Simulation summary

compound; space group; system; functional; computed band gap [eV]; measured
Ta2O5 (tantalum pentoxide); Cmmm; (010) slab, film 19.5 angstroms in thickness; PBE0@PBE; 3.4; bulk Ta2O5 (Amm2): band gap = 4.0 eV (powder, diffuse reflectance)
YCl (yttrium monochloride); R-3m; 2D form, 3-layer; r2SCAN+D3(BJ); 0.0; -
Bi2Te2Se; R-3m; 2D form, 2-layer; PBE0@PBE; 1.2; Bi2Te2Se (R-3m): band gap = 0.3 eV (n-type)
MgZnSe2; R-3m; (10-10) slab, film 6.6 angstroms in thickness; PBEsol+D3(BJ); 0.2; -
ZnO (zinc oxide); -; (10-10) slab, film 11.4 angstroms in thickness; HSE06@PBE; 2.5; bulk ZnO (P63mc): band gap = 3.2 eV (300 K)
ZrSSe; P3m1; 2D form, 3-layer; DFT (LDA); 0.4; bulk ZrSSe (alloy, P-3m1): band gap = 1.32 eV (optical absorption)
Si3CSn2; Imm2; -; DFT-PBE; 0.0; -
GaAs (gallium arsenide); -; (110) slab, film 10.0 angstroms in thickness; DFT-r2SCAN; 1.1; bulk GaAs (sphalerite, F-43m): band gap = 1.43 eV (at Γ)